[PBEsol] trigonal WMoN2 (tungsten molybdenum nitride) (space group P3m1), uniaxial strain ∥ [0001]: +2.25%, transverse dimensions constant: near-Fermi-level density of states (DOS, window half-width ≈ 0.2 eV) = 0.678 states/eV per atom, strain-induced change in total energy = 11.84 meV/atom, uniaxial stress (tension positive) = 14.28 GPa
[PBEsol] cubic Fe3Ge (iron germanide) (space group Pm-3m), -0.5% axial strain in the [110] direction: near-Fermi-level density of states (DOS, window half-width ≈ 0.2 eV) = 0.753 states/eV per atom, mean magnitude of the group velocity on the Fermi surface = 2.418 10⁵ m/s, electron spin polarization in an energy window around EF = -62.47 %, maximum site-projected spin moment = 2.107 Bohr magnetons, strain-induced change in total energy = 0.213 meV/atom, uniaxial stress (tension positive) = -1.031 GPa [observed: unstrained Fe3Ge (Pm-3m): ordered moment = 2.2 μB (for Fe, by magnetisation measurements)]
[PBE] rhombohedral Ge3N2 (space group R-3m): near-Fermi-level density of states (DOS, window half-width ≈ 0.2 eV) = 0.299 states/eV per atom
[PBE] auricupride (Cu3Au): near-Fermi-level density of states (DOS, window half-width ≈ 0.2 eV) = 0.296 states/eV per atom, mean magnitude of the group velocity on the Fermi surface = 8.376 10⁵ m/s
[r²SCAN] tetragonal Ba2TiNbO6 (barium titanium niobium oxide) (space group P4/mmm), (001)-plane biaxial strain: +2%, cell clamped out of plane: near-Fermi-level density of states (DOS, window half-width ≈ 0.2 eV) = 0.233 states/eV per atom
[LDA+U] tetragonal LiNiO2 (lithium nickel oxide) (space group P4/mmm): near-Fermi-level density of states (DOS, window half-width ≈ 0.2 eV) = 0.406 states/eV per atom, mean magnitude of the group velocity on the Fermi surface = 4.139 10⁵ m/s
[PBEsol] tetragonal CdCu4O5 (cadmium copper oxide) (space group I-4m2): near-Fermi-level density of states (DOS, window half-width ≈ 0.2 eV) = 0.985 states/eV per atom
[r²SCAN] NiFe9 (space group P-6m2): near-Fermi-level density of states (DOS, window half-width ≈ 0.2 eV) = 1.060 states/eV per atom, electron spin polarization in an energy window around EF = -74.92 %, maximum site-projected spin moment = 2.769 Bohr magnetons [observed: Fe0.9Ni0.1 (alloy, Im-3m): ordered moment = 2.41 μB (polycrystal, for Fe, 298 K, disordered, neutron scattering)]
[LDA] tetragonal CuSn3O4 (copper tin oxide) (space group P4mm): near-Fermi-level density of states (DOS, window half-width ≈ 0.2 eV) = 0.226 states/eV per atom
[LDA] hexagonal TiMoTe4 (titanium molybdenum telluride) (space group P-6m2), -1% axial strain in the [1-100] direction: near-Fermi-level density of states (DOS, window half-width ≈ 0.2 eV) = 0.353 states/eV per atom
[PBEsol] orthorhombic Mn2AuAl intermetallic (space group Pmmm), (001)-plane biaxial strain: +1.5%: near-Fermi-level density of states (DOS, window half-width ≈ 0.2 eV) = 0.801 states/eV per atom, mean magnitude of the group velocity on the Fermi surface = 3.082 10⁵ m/s, electron spin polarization in an energy window around EF = -46.40 %, maximum site-projected spin moment = 3.012 Bohr magnetons, strain-induced change in total energy = 3.807 meV/atom, average in-plane stress (σxx + σyy)/2 (tensile > 0) = 2.926 GPa
[PBEsol] orthorhombic IrCu2Al3 intermetallic (space group Cmmm): near-Fermi-level density of states (DOS, window half-width ≈ 0.2 eV) = 0.249 states/eV per atom
[PBEsol] L12 In3Y: near-Fermi-level density of states (DOS, window half-width ≈ 0.2 eV) = 0.470 states/eV per atom, G_Hill = 30.44 GPa, Young's modulus E in the Hill approximation = 78.62 GPa, elastic stiffness constant C11 = 100.5 GPa, elastic stiffness constant C12 = 44.00 GPa, elastic stiffness constant C44 = 31.98 GPa
[RPBE] trigonal CdGeN2 (space group P3m1): near-Fermi-level density of states (DOS, window half-width ≈ 0.2 eV) = 0.134 states/eV per atom, mean magnitude of the group velocity on the Fermi surface = 1.773 10⁵ m/s, G_Hill = 37.05 GPa, Young's modulus E in the Hill approximation = 98.62 GPa, elastic stiffness constant C11 = 132.2 GPa, elastic stiffness constant C12 = 73.32 GPa
[PBEsol] Sn3Ge5 (space group P-43m) (remark: doubtful): near-Fermi-level density of states (DOS, window half-width ≈ 0.2 eV) = 0.053 states/eV per atom
[PBE] cubic In2O (indium oxide) (space group Pn-3m): near-Fermi-level density of states (DOS, window half-width ≈ 0.2 eV) = 0.581 states/eV per atom, elastic stiffness constant C11 = 56.83 GPa, elastic stiffness constant C12 = 37.89 GPa, elastic stiffness constant C44 = -9.32 GPa
[PBEsol] orthorhombic SnGaGe2 (tin gallium germanide) (space group Pmm2) (remark: doubtful: the k-mesh, or the interpolation on it, may be too coarse): near-Fermi-level density of states (DOS, window half-width ≈ 0.2 eV) = 0.389 states/eV per atom
[PBE] tetragonal CoNiAl2 intermetallic (space group P4/mmm), sheared by +4.5% between the [100] and [001] axes: near-Fermi-level density of states (DOS, window half-width ≈ 0.2 eV) = 0.460 states/eV per atom, mean magnitude of the group velocity on the Fermi surface = 4.839 10⁵ m/s, electron spin polarization in an energy window around EF = 19.35 %, maximum site-projected spin moment = 0.524 Bohr magnetons, strain-induced change in total energy = 9.495 meV/atom, stress in shear = 5.648 GPa
[LDA] orthorhombic Co4Ni3Cu intermetallic (space group Pmmm), -3% axial strain in the [010] direction: near-Fermi-level density of states (DOS, window half-width ≈ 0.2 eV) = 1.249 states/eV per atom, electron spin polarization in an energy window around EF = -73.10 %, maximum site-projected spin moment = 1.594 Bohr magnetons, strain-induced change in total energy = 6.013 meV/atom, uniaxial stress (tension positive) = -5.902 GPa
[r²SCAN] AlCu (space group R-3m), +1% biaxial strain in the (10-10) plane: near-Fermi-level density of states (DOS, window half-width ≈ 0.2 eV) = 0.295 states/eV per atom
[r2SCAN+rVV10] tetragonal BiTiO3 (bismuth titanium oxide) (space group P4mm): near-Fermi-level density of states (DOS, window half-width ≈ 0.2 eV) = 0.329 states/eV per atom, electron spin polarization in an energy window around EF = 55.41 %, maximum site-projected spin moment = 0.540 Bohr magnetons
[rVV10] cubic In4As3N (space group P-43m), with the lattice vectors of In4P3N (remark: doubtful): near-Fermi-level density of states (DOS, window half-width ≈ 0.2 eV) = 0.096 states/eV per atom
[revPBE] ZrSnSe4 (zirconium tin selenide), 2D form, -0.8% in-plane biaxial strain: near-Fermi-level density of states (DOS, window half-width ≈ 0.2 eV) = 0.189 states/eV per atom
[PBE] TlGaPAs (space group P3m1), -2% uniaxial strain along [0001] (remark: doubtful): near-Fermi-level density of states (DOS, window half-width ≈ 0.2 eV) = 0.042 states/eV per atom
[PBE] PbGe (space group F-43m), +0.75% biaxial strain in the (110) plane: near-Fermi-level density of states (DOS, window half-width ≈ 0.2 eV) = 0.199 states/eV per atom, mean magnitude of the group velocity on the Fermi surface = 7.698 10⁵ m/s, strain-induced change in total energy = 0.757 meV/atom, average in-plane stress (σxx + σyy)/2 (tensile > 0) = 0.555 GPa
[PBE] MnP-type NiSi (space group Pnma), -1% uniaxial strain along [010]: near-Fermi-level density of states (DOS, window half-width ≈ 0.2 eV) = 0.251 states/eV per atom
[PBEsol] B2 RuAl (space group Pm-3m), +2% biaxial strain in the (001) plane, other dimensions held: near-Fermi-level density of states (DOS, window half-width ≈ 0.2 eV) = 0.832 states/eV per atom, mean magnitude of the group velocity on the Fermi surface = 5.343 10⁵ m/s, strain-induced change in total energy = 15.05 meV/atom, average in-plane stress (σxx + σyy)/2 (tensile > 0) = 8.932 GPa
[LDA] hexagonal Li2Pt intermetallic (space group P6_3/mmc): near-Fermi-level density of states (DOS, window half-width ≈ 0.2 eV) = 0.145 states/eV per atom
[PBE] hcp Mn: near-Fermi-level density of states (DOS, window half-width ≈ 0.2 eV) = 1.452 states/eV per atom, mean magnitude of the group velocity on the Fermi surface = 2.993 10⁵ m/s
[r²SCAN] tetragonal Fe2Co intermetallic (space group I4/mmm) (remark: not the ground state): near-Fermi-level density of states (DOS, window half-width ≈ 0.2 eV) = 0.884 states/eV per atom, mean magnitude of the group velocity on the Fermi surface = 3.558 10⁵ m/s, electron spin polarization in an energy window around EF = -72.18 %, maximum site-projected spin moment = 2.704 Bohr magnetons
[PBEsol] tetragonal Zr3Ga2 intermetallic (space group P4/mbm), (001)-plane biaxial strain: +1.5%: near-Fermi-level density of states (DOS, window half-width ≈ 0.2 eV) = 1.042 states/eV per atom, average in-plane stress (σxx + σyy)/2 (tensile > 0) = 1.258 GPa
[LDA] orthorhombic Ni2Pt3Ge2Si3 (space group Cmmm): near-Fermi-level density of states (DOS, window half-width ≈ 0.2 eV) = 0.408 states/eV per atom